Computed values

In4Ga2AlP7 (space group R3m), +1% uniaxial strain along [1-100], other dimensions held by HSE => calculated direct band gap 1.509 eV
CdHg3Te4 (space group I-42m, no. 121), (100) biaxial strain, ε_∥ = +2%, ε_⊥ = 0 by HISS+SOC => calculated direct band gap 0.197 eV, E_strained − E_unstrained 8.192 meV per atom, average of the two in-plane principal stresses (tension taken as positive) 1.809 GPa
Na2ZnBr4 (space group Cmmm, no. 65), -1% (001) biaxial strain by MGGAC => calculated direct band gap 4.577 eV
La2NiPtO6 (space group P21/c), spins alternating (001) planes by GGA-PBEsol => calculated direct band gap 0.649 eV
ilmenite-type CuVO3 (space group R-3, no. 148), +1.5% uniaxial strain parallel to [0001] by r2SCANh => calculated direct band gap 1.312 eV
CS2 (carbon disulfide) (space group Pa-3, no. 205) by r2SCAN+D3(BJ) => calculated direct band gap 3.518 eV
C7H4Cl2O (space group P21, no. 4) by HISS => calculated direct band gap 4.234 eV
MgGeN2 (space group R-3m), +1% uniaxial strain along [1-100] by HSE => calculated direct band gap 4.300 eV, E_strained − E_unstrained 1.221 meV per atom, axial stress under uniaxial loading (tensile positive) 4.134 GPa; vs measured: MgGeN2 (Pna21): band gap 4.28 eV (film, optical transmittance)
AuNaS (space group Cmcm, no. 63), keeping the AuCuS lattice by HSE => calculated direct band gap 3.095 eV
Mo2S3Te, 2D form by GAM => calculated direct band gap 1.515 eV
SrCaSc4O8 (space group Amm2, no. 38) by HSE => calculated direct band gap 4.599 eV
Re2S2TeSe (space group Imm2, no. 44) by HSE (remark: doubtful) => calculated direct band gap 0.880 eV